Benchmark for C2H4N6O4 (P-1)

### Volume
| source | value | notes |
|---|---|---|
| r2SCAN+rVV10 | 9.95 Å³/atom | calculated |
| expt. | 10.45 Å³/atom | 153 K, diffraction |